CaAuAs (space group P63/mmc), -1% biaxial strain in the (10-10) plane by vdW-DF-cx (remark: without LO-TO splitting) -> highest optical phonon frequency at Γ 233 cm⁻¹
1T-RhTe2 by DFT (PBE) -> density of electronic states g(E) within roughly 0.2 eV on either side of the Fermi level 0.530 states/eV per atom, mean Fermi speed 6.495 10⁵ m/s
Ge3Si5 (space group Amm2), -2.4% uniaxial strain along [010] by GFN1-xTB (tight binding) -> E(ε) − E(0) 4.797 meV/atom, uniaxial stress σ (positive in tension) -2.794 GPa
trigonal GaAl2N3 (space group P3m1, #156), +2% biaxial strain parallel to (11-20) by DFT (PBEsol) -> atomic volume 11.1 Å³ per atom
monoclinic Sn5O6 (space group P2_1/c, #14), uniaxial strain ∥ [001]: +3.6% by rev-vdW-DF2 -> atomic volume 18.1 Å³ per atom
WO3 (space group Pm-3m), -3% uniaxial strain along [110] by WC -> atomic volume 13.7 Å³ per atom; vs experiment: unstrained WO3 (P21/c): volume = 13.24 Å³/atom (diffraction)
rhombohedral Mg2Zn5O7 (space group R3m, #160) by DFT (LDA) (remark: doubtful: it includes the strain energy of another functional's geometry) -> formation energy -1.94 eV atom⁻¹
rhombohedral YSc2Ga2N5 (space group R3m, #160) by RPBE -> me* 0.43 m0
Ni3GeSi2 (space group Pm), +2% uniaxial strain along [001] by SevenNet-0 (machine-learned potential) -> E(ε) − E(0) 0.523 meV/atom, uniaxial stress σ (positive in tension) 0.709 GPa
tetragonal RbMg2AsSe (space group I-4m2, #119) by MACE-MPA-0 (machine-learned potential) -> second-order elastic constant C44 1.30 GPa, Poisson's ratio (Voigt–Reuss–Hill average) 0.406
gamma′-Cu3Al, -1% biaxial strain parallel to (001) by EAM (force field) (remark: doubtful: it relaxed to a cell whose proportions differ from the given one's by over 8%) -> E(ε) − E(0) 2.177 meV/atom, average in-plane normal stress (+ tensile, − compressive) -2.962 GPa
orthorhombic NbW2Si6 (space group C222, #21), uniaxial strain ∥ [100]: +3% by PW91 -> density of electronic states g(E) within roughly 0.2 eV on either side of the Fermi level 0.252 states/eV per atom